Computed values

* LaMn2Ge2C in P4/mmm, #123: TPSS (remark: doubtful: it includes the strain energy of another functional's geometry) ΔE_f -0.44 eV per atom
* Zr5CuPb3 in P6_3/mcm, #193, biaxial ε_∥ = -0.5%, (0001) plane: DFT-PBE lattice strain perpendicular to the (0001) planes 0.274 %
* SnGeSe2 in Pmn21, +2.4% biaxial strain in the (010) plane: HSE06@PBE theoretical energy gap 1.20 eV
* VN in P6_3mc, #186, at a pressure of 8 GPa: DFT-PBE density of states within about 0.2 eV of the Fermi energy 0.459 states/eV per atom, mean magnitude of the group velocity on the Fermi surface 2.304 10⁵ m/s
* Hg2Zn2S3Se in P3m1, #156: Stillinger-Weber (force field) elastic stiffness constant C44 21.76 GPa, ν_H 0.355, polycrystalline longitudinal sound velocity 4.189 km/s, shear sound speed (polycrystalline) 1.987 km/s, Θ_D (elastic) 234.4 K
* Ba2TiSnO6 in P4/mmm, #123: DFT-PBE lowest optical phonon frequency at Γ (imaginary shown as negative) -295.3 cm^-1, average high-frequency dielectric constant 5.432, isotropically averaged refractive index n(λ → ∞) 2.331, n_e − n_o 0.040
* NiSiN2 in P3m1: MACE-MPA-0 (machine-learned potential) ΔE_f -0.32 eV per atom
* Ta2MoCo9 in R3m, #160: EAM (force field) (remark: without LO-TO splitting) highest phonon wavenumber at q = 0 (without LO–TO splitting) 296 cm^-1
* NbTaW2 in P4/mmm, #123: SevenNet-0 (machine-learned potential) elastic stiffness constant C44 46.35 GPa, ν_H 0.416, polycrystalline longitudinal sound velocity 4.466 km/s, shear sound speed (polycrystalline) 1.689 km/s, Θ_D (elastic) 221.6 K
* TiTa3 in R-3m, #166, keeping the TiMo3 lattice: DFT-PBEsol density of states within about 0.2 eV of the Fermi energy 1.372 states/eV per atom, mean magnitude of the group velocity on the Fermi surface 4.555 10⁵ m/s, Drude ħω_p (rms average over x, y and z) 8.028 eV, intraband plasma frequency ω_p (E ∥ ab) 7.988 eV, Drude plasma frequency for light polarized along c 8.108 eV, ⟨ρλ⟩ (orientational average) 4.317 10⁻¹⁶ Ω m²
* Sn3N4 in I-43d, #220: DFT-PBE lowest optical phonon frequency at Γ (imaginary shown as negative) 76.21 cm^-1
* LaCeO3 in P3m1, #156, biaxial ε_∥ = +1.6%, (0001) plane: DFT-PBEsol volume per atom 15.6 A^3/atom
* NaI in Fm-3m: r2SCAN+D3(BJ) theoretical energy gap 4.55 eV [experiment: band gap 5.8 eV]
* Al2PAs in R3m, #160: MACE-MPA-0 (machine-learned potential) G_Hill 39.02 GPa, VRH-averaged elastic modulus E 102.4 GPa, elastic stiffness constant C11 152.0 GPa, elastic stiffness constant C12 64.47 GPa, elastic stiffness constant C13 55.80 GPa, elastic stiffness constant C33 162.4 GPa
* Ta2O5 in Cmmm, #65, biaxial ε_∥ = +1.6%, (001) plane: MACE-MPA-0+D3(BJ) (machine-learned potential) volume per atom 14.5 A^3/atom [experiment: unstrained Ta2O5 (Pmmm): volume 12.73 Å³/atom (diffraction)]
* Sn2CO2, 2D sheet: WC electron affinity 6.24 eV
* Mn5Co4Ni in P4/mmm, #123: MACE-MPA-0 (machine-learned potential) ΔE_f -0.06 eV per atom
* LiMoP2O8 in P2_1/c, #14, -1.5% strain applied along the [100] axis: DFT-PBE maximum atom-resolved spin moment 0.851 Bohr magnetons, total energy per atom referenced to zero strain 1.316 meV atom⁻¹, axial stress under uniaxial loading (tensile positive) -1.983 GPa
* Fe2CoPd in P4mm, #99: RPBE net magnetic moment μ 1.91 Bohr magnetons per atom
* HfSiC2 in P6_3mc, #186, at a pressure of 2.5 GPa: DFT-PBEsol length of lattice vector a 3.329 Å, cell length c 10.67 Å, crystallographic density D_x 7.479 g/cc, average nearest-neighbour interatomic distance 1.937 Å, min. Si–1NN distance 1.845 Å, longest Si bond length in the first coordination shell 1.990 Å
* Ti2Co2NiSi4 in P3m1, #156, biaxial ε_∥ = -0.75%, (11-20) plane: DFT-PBEsol density of states within about 0.2 eV of the Fermi energy 0.562 states/eV per atom, total energy per atom referenced to zero strain 1.411 meV atom⁻¹, average in-plane stress (tensile positive) -1.829 GPa
* YSi2NbO8 in I-4m2, #119: MACE-MPA-0+D3(BJ) (machine-learned potential) elastic stiffness constant C44 73.80 GPa, ν_H 0.322, polycrystalline longitudinal sound velocity 8.205 km/s, shear sound speed (polycrystalline) 4.203 km/s, Θ_D (elastic) 623.8 K
* PbPt3S4 in Pmmm, #47: DFT (LDA) ΔE_f -0.39 eV per atom
* CoAu2Cu in C2/m, #12: DFT-PBEsol ΔE_f 0.22 eV per atom
* BaSnZrNbO6 in P4mm, #99: SevenNet-0 (machine-learned potential) lowest optical phonon frequency at Γ (imaginary shown as negative) -128.5 cm^-1
* TaVO5 in Pmm2, #25: DFT-PBEsol volume per atom 12.9 A^3/atom [experiment: TaVO5 (Pnma): volume 16.19 Å³/atom (diffraction)]
* Ge2SSe3 in C2, #5: DFT-r2SCAN (remark: doubtful) hole effective mass (harmonic mean over directions) 0.558 m_e
* SnSiO4 in C222_1, #20, biaxial ε_∥ = +2%, (001) plane: DFT-PBEsol volume per atom 16.7 A^3/atom
* Sc3BSn in Pm-3m, -2% uniaxial strain along [111]: DFT-PBEsol total energy per atom referenced to zero strain 3.979 meV atom⁻¹, axial stress under uniaxial loading (tensile positive) -3.147 GPa
* Pt2SSe3 in P2_1/m, #11, -1.5% [001] uniaxial strain, lateral dimensions fixed: DFT (LDA) theoretical energy gap 0.00 eV
* Sc2GaAl2N5 in C2/m, #12: PET-MAD-S 1.6+D3(BJ) (machine-learned potential) volume per atom 9.6 A^3/atom
* As in Pm-3m, #221: SCAN volume per atom 19.6 A^3/atom [experiment: As (R-3m): volume 21.52 Å³/atom (299 K, diffraction)]